{"compound": "AuLaSn", "space_group": "P6_3mc", "system": "ε_biax = -2% in the (0001) plane", "method": "r²SCAN", "cell volume per atom [Å^3/atom]": 26.2}
{"compound": "Co3Si", "space_group": "P6_3/mmc", "system": "ε_biax = +3% in the (10-10) plane", "method": "PET-MAD-S 1.6 (machine-learned potential)", "cell volume per atom [Å^3/atom]": 10.5}
{"compound": "Pd2Pt", "space_group": "P-3m1", "method": "r²SCAN", "cell volume per atom [Å^3/atom]": 15.0}
{"compound": "CdO", "space_group": "Fm-3m", "experiment": "volume 12.95 Å³/atom (diffraction)", "method": "MS-B86bl", "cell volume per atom [Å^3/atom]": 13.5}
{"compound": "AgCuGa2S2Te2", "space_group": "C2", "method": "HSE06", "cell volume per atom [Å^3/atom]": 24.3}
{"compound": "CdPbSe2SnTe", "space_group": "Imm2", "method": "r²SCAN", "cell volume per atom [Å^3/atom]": 28.5}
{"compound": "BGaIn2P3Sb", "space_group": "Amm2", "method": "r2SCAN0", "cell volume per atom [Å^3/atom]": 21.9}
{"compound": "Pb2S3Sn", "space_group": "Immm", "system": "ε_biax = +0.5% in the (010) plane", "method": "HSE12s", "cell volume per atom [Å^3/atom]": 26.1}
{"compound": "AuV", "space_group": "Cmmm", "method": "AM05", "cell volume per atom [Å^3/atom]": 14.9}
{"compound": "Sn3Ge2Si3", "space_group": "P3m1", "system": "at 0.5 GPa", "method": "LDA", "cell volume per atom [Å^3/atom]": 25.2}
{"compound": "LiSScTe", "space_group": "P3m1", "method": "mBEEF", "remark": "doubtful: the cell isn't fully relaxed", "cell volume per atom [Å^3/atom]": 23.9}
{"compound": "AsIn3S3", "space_group": "Cm", "system": "+4.5% strain applied along the [001] axis", "method": "MACE-MPA-0+D3(BJ) (machine-learned potential)", "cell volume per atom [Å^3/atom]": 28.0}
{"compound": "wurtzite SeZn", "experiment": "volume 22.39 Å³/atom (diffraction)", "method": "PET-MAD-S 1.6+D3(BJ) (machine-learned potential)", "cell volume per atom [Å^3/atom]": 22.4}
{"compound": "CuNi3", "space_group": "R-3m", "method": "r²SCAN", "cell volume per atom [Å^3/atom]": 10.7}
{"compound": "In2SSnTe2", "space_group": "P3m1", "method": "PET-MAD-S 1.6 (machine-learned potential)", "cell volume per atom [Å^3/atom]": 28.6}
{"compound": "AuCaSb", "space_group": "F-43m", "experiment": "AuCaSb (P63/mmc): volume 23.85 Å³/atom (diffraction)", "method": "PET-MAD-S 1.6 (machine-learned potential)", "cell volume per atom [Å^3/atom]": 25.8}
{"compound": "Ca3Cd2O6Sr", "space_group": "C2", "method": "r²SCAN", "cell volume per atom [Å^3/atom]": 14.0}
{"compound": "C2N4V3Zr3", "space_group": "P3m1", "method": "HSE06", "cell volume per atom [Å^3/atom]": 10.3}
{"compound": "CdSe3Sr2", "space_group": "Immm", "method": "r2SCAN0", "cell volume per atom [Å^3/atom]": 28.0}
{"compound": "Mo3Nb2Ti", "space_group": "Cmmm", "method": "r²SCAN", "cell volume per atom [Å^3/atom]": 16.4}
{"compound": "NaS", "space_group": "R3m", "experiment": "NaS (R-3m): volume 26.23 Å³/atom (diffraction)", "method": "PBEsol", "cell volume per atom [Å^3/atom]": 22.4}
{"compound": "GeLa2MoO8", "space_group": "I-4", "method": "HSE06", "cell volume per atom [Å^3/atom]": 13.6}
{"compound": "NaCl-type OSr", "system": "ε_biax = +2.4% in the (110) plane", "experiment": "unstrained OSr (Fm-3m): volume 17.18 Å³/atom (diffraction)", "method": "rigid-ion Morse (force field)", "cell volume per atom [Å^3/atom]": 17.5}
{"compound": "AgAu2Zn", "space_group": "Pm", "method": "BEEF-vdW", "cell volume per atom [Å^3/atom]": 17.8}